Within anisotropic Eliashberg theory in r²SCAN, tetragonal CuSiP$_2$ in #122 (spin-orbit: if heavy) is found to have an anisotropic Migdal–Eliashberg critical temperature T$_c$ (r²SCAN, SOC-corrected where applicable) of 4.0 K. monoclinic AgAuBr$_2$ in #12 was studied in HSEsol, where its optical dielectric constant equals 4.42, its lowest zone-center optical phonon frequency equals 35 cm-1 and its maximum zone-center phonon frequency with LO-TO splitting equals 248 cm-1. cubic ScTiN$_2$ in #227 (spin-orbit: if heavy) was studied in phonons alone in r²SCAN, at 300 K, where its phonon-limited electrical resistivity at 300 K equals 18.44 μΩ-cm and its r2SCAN electron mean free path at 300 K, including any spin-orbit correction equals 7.1 nm. Ca5Ir3O12 in P-62m was studied in r2SCAN meta-GGA, where its formation energy per atom equals -2.16 eV atom⁻¹. Within r2SCAN meta-GGA, the (01$\bar{1}$2) face of trigonal Ta$_5$Nb$_3$O$_{12}$ in #150 is found to have an ionization potential of 3.81 eV. Within r2SCAN meta-GGA, the (061) face of orthorhombic Ta$_2$W$_2$B in #63 is found to have a surface energy of 3.63 J/m². rhombohedral NaBi$_3$O$_6$ in #146 was studied in r²SCANh, where its net magnetic moment μ equals 0.00 Bohr magnetons per atom. cubic Zr$_4$Ru$_7$As$_6$ in #229 was studied in r2SCAN meta-GGA, where its volume equals 15.8 Å3/atom. cubic MgBe$_3$Te$_4$ in #215 (temperature: 300) was studied in r²SCAN+rVV10, where its phonon thermal conductivity along the c axis at 300 K from r2SCAN Boltzmann transport calculations equals 20.04 W/(m K). Within r2SCAN meta-GGA, the (203) face of monoclinic Ta$_5$Nb$_4$Ni$_{28}$ in #12 (NM calculation) is found to have a WF of 4.17 eV. Within r²SCAN+rVV10, orthorhombic NiGeS in #61 (remark: without scattering by electrons) is found to have a κ$_L$ along a at 300 K (BTE, r2SCAN) of 16.76 W/(m K), a lattice contribution to the thermal conductivity along b at 300 K (Boltzmann transport, r2SCAN meta-GGA) of 15.02 W/(m K), a phonon thermal conductivity along the c axis at 300 K from r2SCAN Boltzmann transport calculations of 13.31 W/(m K), an isotope-pure κ$_{ph}$ at T = 300 K, averaged over directions (BTE, r2SCAN) of 15.86 W/(m K) and a κ$_L$ along the highest-κ direction at 300 K (r2SCAN, BTE) of 16.76 W/(m K). Within r2SCAN meta-GGA, the (01-12) surface of LaB3O6 in R3 is found to have a surface energy of 1.14 J/m². Within r²SCAN+U, rhombohedral CuTaO$_3$ in #167 is found to have a formation energy per atom of -2.36 eV atom⁻¹. Within r²SCAN with the gap of HSE06, with independent particles, monoclinic MgAu$_2$O$_4$ in #14 is found to have an imaginary part of the film's refractive index at 193 nm of 1.35 and a refractive index n of the film at 193 nm of 1.71. Within r2SCAN meta-GGA, tetragonal Sc$_4$HfN$_5$ in #87 is found to have a density of 6.25 g/cc, an energy relative to competing phases of -1 meV/atom, a cohesion energy of 6.84 eV atom⁻¹ and a DOS at E$_F$ of 0.14 per eV per atom. Within r²SCAN+U, orthorhombic manganese(II) aluminate in #62 (remark: without scattering by spins) is found to have a BTE-calculated LTC along the a axis at 300 K using r2SCAN+U of 4.57 W/(m K), a lattice thermal conductivity along the b axis at 300 K (BTE, r2SCAN+U) of 9.58 W/(m K), a c-axis lattice thermal conductivity at 300 K from the Boltzmann transport equation with r2SCAN+U of 9.57 W/(m K), a r2SCAN+U Boltzmann-transport lattice thermal conductivity κ$_l$ along the highest-κ direction at 300 K of 9.58 W/(m K) and an average κ$_L$ at 300 K without isotope scattering (r2SCAN+U, phonon BTE) of 7.95 W/(m K). Within r²SCAN+rVV10, the (100) face of cubic La$_4$BiSe$_3$ in #221 is found to have a surface energy of 0.65 J/m². Within r²SCAN+rVV10, Sr9Y2O12 in Cmmm is found to have a volume of 17.1 Å3/atom. monoclinic Ca$_2$V$_3$O$_8$ in #12 was studied in r²SCAN+U (remark: without scattering by spins), where its BTE-calculated LTC along the a axis at 300 K using r2SCAN+U equals 5.49 W/(m K), its lattice thermal conductivity along the b axis at 300 K (BTE, r2SCAN+U) equals 5.52 W/(m K), its c-axis lattice thermal conductivity at 300 K from the Boltzmann transport equation with r2SCAN+U equals 6.23 W/(m K), its r2SCAN+U Boltzmann-transport lattice thermal conductivity κ$_l$ along the highest-κ direction at 300 K equals 6.37 W/(m K) and its average κ$_L$ at 300 K without isotope scattering (r2SCAN+U, phonon BTE) equals 5.80 W/(m K). Within r2SCAN meta-GGA, monoclinic TaNbO$_5$ in #9 is found to have a volume of 12.0 Å3/atom. ZnAl2S4 in I-4 was studied in r2SCAN meta-GGA, where its volume equals 20.9 Å3/atom. In the lab, ZnAl2S4 (Fd-3m) shows a volume of 17.88 Å³/atom (diffraction). pyrochlore potassium metatantalate was studied in r2SCAN meta-GGA, where its volume equals 14.8 Å3/atom. In the lab, KTaO3 (Pm-3m) shows a volume of 12.69 Å³/atom (298 K, diffraction). Within Boltzmann equation in r²SCAN+U, PtVO4 in C2/m is found to have a wave-like tunneling fraction of the lattice thermal conductivity at 300 K from the Boltzmann transport equation with r2SCAN+U of 0.79 %, a κ$_L$,max/κ$_L$,min at 300 K from the r²SCAN+U phonon BTE of 2.58, a smallest principal value of the lattice thermal conductivity tensor at 300 K from the Boltzmann transport equation with r²SCAN+U of 10.16 W/(m K), a mean fractional linewidth ⟨Γ/ω⟩ at T = 300 K from the r2SCAN+U phonon Boltzmann equation of 0.77 % and a mean phonon thermal conductivity κ$_{ph}$ at 300 K calculated using r2SCAN with a Hubbard U correction of 16.7 W/(m K). Within r2SCAN meta-GGA, trigonal ScZrTc$_4$ in #164 is found to have a density of 8.65 g/cc, an energy relative to competing phases of 7 meV/atom, a cohesion energy of 6.13 eV atom⁻¹ and a DOS at E$_F$ of 0.97 per eV per atom.